r²SCAN shifted to the HSE06 gap gives Ra2Al2O5 (Ima2) a refractive index at long wavelengths of 1.91, an electronic permittivity of 3.65, a refractive index at 589 nm of 1.94, a birefringence at long wavelengths of 0.030, a birefringence at 589 nm of 0.032 and a Abbe number of 38. r²SCAN shifted to the HSE06 gap gives Cs2In4O7 (P-31m) a refractive index at long wavelengths of 1.96, an electronic permittivity of 3.85, a refractive index at 589 nm of 2.03, a birefringence at long wavelengths of 0.041, a birefringence at 589 nm of 0.041 and a Abbe number of 19. r²SCAN shifted to the HSE06 gap gives IrPS (P2_13) a refractive index at long wavelengths of 3.47, an electronic permittivity of 12.0, a refractive index at 589 nm of 3.78, a Abbe number of 9.7, an onset of direct absorption at 1 per μm of 3.20 eV and a calculated onset above band gap of 0.49 eV. r²SCAN shifted to the HSE06 gap gives BiIn2IrO8 (Cmmm) a refractive index at long wavelengths of 2.53, an electronic permittivity of 6.42, a refractive index at 589 nm of 2.98, a birefringence at long wavelengths of 0.578, a birefringence at 589 nm of 0.900 and an onset of direct absorption at 1 per μm of 2.30 eV. r²SCAN+rVV10 shifted to the HSE06 gap gives C14H20CoN8O8 (P-1) a refractive index at long wavelengths of 1.74, an electronic permittivity of 3.04, a refractive index at 589 nm of 1.79, a birefringence at long wavelengths of 0.412, a birefringence at 589 nm of 0.473 and an onset of direct absorption at 1 per μm of 2.59 eV. r²SCAN+rVV10 shifted to the HSE06 gap gives Rb2LiRhCl6 (P-3m1) a refractive index at long wavelengths of 1.83, an electronic permittivity of 3.35, a refractive index at 589 nm of 1.88, a birefringence at long wavelengths of 0.003, a birefringence at 589 nm of 0.002 and a Abbe number of 24. r²SCAN shifted to the HSE06 gap predicts that manganese gallium selenide (MnGa2Se4) (I-42m) has a refractive index at long wavelengths of 2.54, an electronic permittivity of 6.44, a refractive index at 589 nm of 2.79, a birefringence at long wavelengths of 0.048, a birefringence at 589 nm of 0.045 and an onset of direct absorption at 1 per μm of 2.05 eV. r²SCAN+rVV10 shifted to the HSE06 gap gives CuP4S3I (Cmce) a refractive index at long wavelengths of 2.53, an electronic permittivity of 6.39, a refractive index at 589 nm of 2.72, a birefringence at long wavelengths of 0.175, a birefringence at 589 nm of 0.220 and an onset of direct absorption at 1 per μm of 2.81 eV. r²SCAN shifted to the HSE06 gap gives AsSO5 (P-1) a refractive index at long wavelengths of 1.97, an electronic permittivity of 3.86, a refractive index at 589 nm of 2.05, a birefringence at long wavelengths of 0.267, a birefringence at 589 nm of 0.366 and a Abbe number of 13. r²SCAN shifted to the HSE06 gap+SOC predicts that WMo2Te6 (P3m1) has a refractive index at long wavelengths of 3.77, an electronic permittivity of 14.2, a refractive index at 589 nm of 4.50, a birefringence at long wavelengths of 0.851, a birefringence at 589 nm of 1.105 and an onset of direct absorption at 1 per μm of 1.22 eV. r²SCAN+rVV10 shifted to the HSE06 gap predicts that C12H11Br4NO2 (P21) has a refractive index at long wavelengths of 1.73, an electronic permittivity of 2.99, a refractive index at 589 nm of 1.75, a birefringence at long wavelengths of 0.044, a birefringence at 589 nm of 0.049 and a Abbe number of 45. r²SCAN+rVV10 shifted to the HSE06 gap gives Pb2GeI6 (R-3m) a refractive index at long wavelengths of 2.56, an electronic permittivity of 6.57, a refractive index at 589 nm of 2.80, a birefringence at long wavelengths of 0.053, a birefringence at 589 nm of 0.084 and an onset of direct absorption at 1 per μm of 3.02 eV. r²SCAN+rVV10 shifted to the HSE06 gap gives RbInI2 (R-3m) a refractive index at long wavelengths of 2.05, an electronic permittivity of 4.22, a refractive index at 589 nm of 2.17, a birefringence at long wavelengths of 0.022, a birefringence at 589 nm of 0.025 and a Abbe number of 12. r²SCAN+U shifted to the HSE06 gap predicts that calcium manganite (CaMnO3) (Imma) has a refractive index at long wavelengths of 2.57, an electronic permittivity of 6.61, a refractive index at 589 nm of 2.88, a birefringence at long wavelengths of 0.030, a birefringence at 589 nm of 0.056 and an onset of direct absorption at 1 per μm of 2.65 eV. r²SCAN+rVV10 shifted to the HSE06 gap gives K3LaPr2Te6 (C2/m) a refractive index at long wavelengths of 2.49, an electronic permittivity of 6.18, a refractive index at 589 nm of 2.81, a birefringence at long wavelengths of 0.173, a birefringence at 589 nm of 0.312 and an onset of direct absorption at 1 per μm of 2.65 eV. r²SCAN+rVV10 shifted to the HSE06 gap gives niobium oxide diiodide (NbOI2) (C2) a refractive index at long wavelengths of 2.62, an electronic permittivity of 6.86, a refractive index at 589 nm of 3.00, a birefringence at long wavelengths of 0.387, a birefringence at 589 nm of 0.560 and an onset of direct absorption at 1 per μm of 1.94 eV. r²SCAN shifted to the HSE06 gap gives TmMo2SbO9 (C2/c) a refractive index at long wavelengths of 2.06, an electronic permittivity of 4.23, a refractive index at 589 nm of 2.12, a birefringence at long wavelengths of 0.038, a birefringence at 589 nm of 0.044 and a Abbe number of 24. r²SCAN+U shifted to the HSE06 gap predicts that SrBi4Fe4TiO15 (Cm) has a refractive index at long wavelengths of 2.26, an electronic permittivity of 5.10, a refractive index at 589 nm of 2.35, a birefringence at long wavelengths of 0.110, a birefringence at 589 nm of 0.135 and a Abbe number of 18. r²SCAN+U shifted to the HSE06 gap predicts that BaLa8CoSi6O26 (P1) has a refractive index at long wavelengths of 1.85, an electronic permittivity of 3.42, a refractive index at 589 nm of 1.87, a birefringence at long wavelengths of 0.016, a birefringence at 589 nm of 0.017 and a Abbe number of 51. r²SCAN+rVV10 shifted to the HSE06 gap predicts that C3H9Br3P2 (P2_1/c) has a refractive index at long wavelengths of 2.00, an electronic permittivity of 4.00, a refractive index at 589 nm of 2.09, a birefringence at long wavelengths of 0.230, a birefringence at 589 nm of 0.298 and a Abbe number of 13. r²SCAN+U shifted to the HSE06 gap predicts that Li2UO3 (Cmmm) has a refractive index at long wavelengths of 1.94, an electronic permittivity of 3.77, a refractive index at 589 nm of 2.01, a birefringence at long wavelengths of 0.210, a birefringence at 589 nm of 0.260 and an onset of direct absorption at 1 per μm of 2.96 eV. r²SCAN+rVV10 shifted to the HSE06 gap gives Ag2MnGeSe4 (Pmn2_1) a refractive index at long wavelengths of 2.70, an electronic permittivity of 7.30, a refractive index at 589 nm of 2.98, a birefringence at long wavelengths of 0.095, a birefringence at 589 nm of 0.483 and an onset of direct absorption at 1 per μm of 1.46 eV. r²SCAN shifted to the HSE06 gap gives Ba2AmSnO6 (Fm-3m) a refractive index at long wavelengths of 2.12, an electronic permittivity of 4.47, a refractive index at 589 nm of 2.27, an onset of direct absorption at 1 per μm of 2.71 eV, a calculated onset above band gap of 0.32 eV and an onset of direct absorption at 10 per μm of 2.73 eV. r²SCAN shifted to the HSE06 gap predicts that NaPbGaF6 (P312) has a refractive index at long wavelengths of 1.55, an electronic permittivity of 2.39, a refractive index at 589 nm of 1.56, a birefringence at long wavelengths of 0.000, a birefringence at 589 nm of 0.001 and a Abbe number of 48. r²SCAN+rVV10 shifted to the HSE06 gap predicts that NaOsH2Br8 (C2/m) has a refractive index at long wavelengths of 2.27, an electronic permittivity of 5.13, a refractive index at 589 nm of 2.56, a birefringence at long wavelengths of 0.121, a birefringence at 589 nm of 0.115 and an onset of direct absorption at 1 per μm of 1.51 eV. r²SCAN shifted to the HSE06 gap predicts that AgMgRhF6 (P-31c) has a refractive index at long wavelengths of 1.64, an electronic permittivity of 2.68, a refractive index at 589 nm of 1.67, a birefringence at long wavelengths of 0.015, a birefringence at 589 nm of 0.011 and a Abbe number of 22. r²SCAN+rVV10 shifted to the HSE06 gap gives C17H16AgClN2 (P-1) a refractive index at long wavelengths of 1.79, an electronic permittivity of 3.19, a refractive index at 589 nm of 1.83, a birefringence at long wavelengths of 0.124, a birefringence at 589 nm of 0.138 and a Abbe number of 27. r²SCAN+rVV10 shifted to the HSE06 gap gives CsKSiSeS2 (C2/m) a refractive index at long wavelengths of 1.95, an electronic permittivity of 3.81, a refractive index at 589 nm of 2.01, a birefringence at long wavelengths of 0.130, a birefringence at 589 nm of 0.156 and a Abbe number of 22. r²SCAN shifted to the HSE06 gap predicts that w-BN (P63mc) has a refractive index at long wavelengths of 2.05, an electronic permittivity of 4.21, a refractive index at 589 nm of 2.07, a birefringence at long wavelengths of 0.031, a birefringence at 589 nm of 0.032 and a Abbe number of 92. Measurements on BN (cubic, F-43m) find a refractive index of 2.12. Measurements on BN (hexagonal layered (hBN), P63/mmc) find a size of the birefringence of 0.9 (single crystal, at 250 nm, optically negative, imaging spectroscopic ellipsometry). Measurements on BN (phase not stated) find an electronic permittivity of 4.5 (optical dielectric constant). r²SCAN shifted to the HSE06 gap predicts that Na2TlAlO4 (I-4) has a refractive index at long wavelengths of 1.81, an electronic permittivity of 3.28, a refractive index at 589 nm of 1.88, a birefringence at long wavelengths of 0.012, a birefringence at 589 nm of 0.017 and a Abbe number of 14. r²SCAN+rVV10 shifted to the HSE06 gap gives C6H6AgN3O4 (P2_1/c) a refractive index at long wavelengths of 1.70, an electronic permittivity of 2.89, a refractive index at 589 nm of 1.72, a birefringence at long wavelengths of 0.165, a birefringence at 589 nm of 0.176 and a Abbe number of 44. r²SCAN+rVV10 shifted to the HSE06 gap predicts that C7H7N5O2S (P-1) has a refractive index at long wavelengths of 1.79, an electronic permittivity of 3.20, a refractive index at 589 nm of 1.83, a birefringence at long wavelengths of 0.369, a birefringence at 589 nm of 0.405 and a Abbe number of 25.